First-principles data

At the GLLB-SC level, SnGeN<sub>2</sub> (No. 46) shows a mean electron mass of 0.29 electron masses. At the PBE0@PBE level, ZnMgSe<sub>2</sub> (No. 160) shows a theoretical band gap of 3.37 eV. According to GGA-PBE, cubic perovskite RuBaO<sub>3</sub> (No. 221) (remark: doubtful) has a net moment of 0.32 μB per atom. In the lab, it shows a saturation moment per atom of 0.16 μB (3C cubic perovskite). According to r²SCAN, NiFeMn (No. 107) (remark: not the ground state) has a net moment of 2.23 μB per atom. According to GGA-PBEsol, B2 RbBr (uniaxial [110] strain of +2.25%, laterally clamped) has a mean electron mass of 0.31 electron masses. At the revPBE level, CaZnO2 (P3m1) (at 0.5 GPa) shows a theoretical smallest direct gap of 1.779 eV. At the MACE-MPA-0 (machine-learned potential) level, NiPt<sub>2</sub>PdSi<sub>4</sub> (No. 6) (remark: without LO-TO splitting) shows a top optical phonon of 392 cm⁻¹. At the GGA-PBE level, SbBr<sub>3</sub> (No. 12) shows a theoretical band gap of 2.19 eV. At the SevenNet-l3i5 (machine-learned potential) level, rhombohedral CsGeCl<sub>3</sub> (No. 160) (+1.5% (0001) biaxial strain) shows an energy relative to the unstrained cell of 0.826 meV/atom and a mean in-plane stress, positive in tension of 0.252 GPa. At the LDA level, BiVS4 (P2/m) (remark: doubtful) shows a largest spin moment on one atom of 0.000 μB. According to GGA-PBE, LaLuAl2O6 (I-42m) (+3.6% uniaxial strain along [001], other dimensions held) has a hole mass (harmonic mean over directions) of 0.943 m_e and a uniaxial stress, positive in tension of 11.58 GPa. According to GGA-PBEsol, HfSnS4 (Cmmm) (-0.75% biaxial strain in the (001) plane) has a density of states within about 0.2 eV of the Fermi level of 0.079 states/eV per atom, an energy relative to the unstrained cell of 1.112 meV/atom and a mean in-plane stress, positive in tension of -0.967 GPa. According to GGA-PBE, La3Ni2Ga2 (Pbcm) has a largest spin moment on one atom of 0.000 μB. According to PET-OMAD-S+D3(BJ) (machine-learned potential), alpha-CsCl (Pm-3m) (+0.75% biaxial strain in the (110) plane) has a volume of 31.9 Å³ per atom. Experimentally, unstrained CsCl (Pm-3m) has a volume of 35.04 Å³/atom (diffraction). According to PET-OMAD-S (machine-learned potential), NbVN<sub>2</sub> (No. 25) has a shear modulus (Hill average) of 208.4 GPa, a Young's modulus (Hill average) of 509.3 GPa, a Poisson's ratio (Hill average) of 0.222, a longitudinal speed of sound in a polycrystal of 8.841 km/s, a transverse speed of sound in a polycrystal of 5.287 km/s and an elastic Debye temperature of 820.5 K. At the HSE06@PBE level, matlockite-type BaFCl (P4/nmm) shows a theoretical smallest direct gap of 6.868 eV. At the MACE-MPA-0 (machine-learned potential) level, NiSiN<sub>2</sub> (No. 156) shows an elastic Debye temperature of 518.0 K. According to LDA, FeHfNO (No. 160) has a net moment of 0.75 μB per atom. According to GGA-PBEsol, VSi<sub>5</sub>C<sub>6</sub> (No. 115) (7.5 GPa) has a theoretical band gap of 0.00 eV. At the r²SCAN level, Al<sub>2</sub>Ga<sub>2</sub>PAs<sub>3</sub> (No. 115) shows a static permittivity of 11.4. At the GGA-PBE level, GeSi<sub>9</sub> (No. 82) (at the lattice parameters of SnSi<sub>9</sub>) shows a theoretical band gap of 0.67 eV. At the r²SCAN level, ReMoTe<sub>4</sub> (No. 187) shows a density of states within about 0.2 eV of the Fermi level of 0.328 states/eV per atom, a spin polarisation near the Fermi level of 78.84 % and a largest spin moment on one atom of 1.000 μB. At the GGA-PBEsol level, MgLiH<sub>2</sub> (No. 123) (at the lattice parameters of LiZnH<sub>2</sub>) (remark: without LO-TO splitting) shows a top optical phonon of 1814 cm⁻¹. According to GGA-PBEsol, Al<sub>2</sub>Cu<sub>4</sub>Pt (No. 160) has a density of states within about 0.2 eV of the Fermi level of 0.334 states/eV per atom.